DFT results

Within HSE06, lithium yttrium actinium selenide (Li3YAc2Se6) [#12] is found to have a calculated Eg of 2.46 eV.
rubidium bismuth oxide (Rb2Bi2O5) [#1] was studied in HSE06, where its calculated Eg equals 3.23 eV.
When GaAlO3 (alloy, R-3c) is measured, the band gap is 6.45 eV (film, XPS energy-loss onset). Within HSE06, gallium aluminum oxide (GaAlO3) [#33] is found to have a calculated Eg of 5.45 eV.
Within HSE06, lead copper manganese chloride (PbCuMn2Cl8) [#65] is found to have a calculated Eg of 1.62 eV.
AgBr3ClRb2 [#38] was studied in HSE06, where its calculated Eg equals 1.29 eV.
BrP7Sr2 [#198] was studied in HSE06, where its calculated Eg equals 2.83 eV.
Within r2SCAN, vanadium chromium boride (VCr2B2) [#127] is found to have a calculated Eg of 0.00 eV.
Experimentally, Na3Sb (α, P63/mmc) has a band gap of 1.1 eV. Within HSE06, cubic trisodium antimonide is found to have a calculated Eg of 1.15 eV.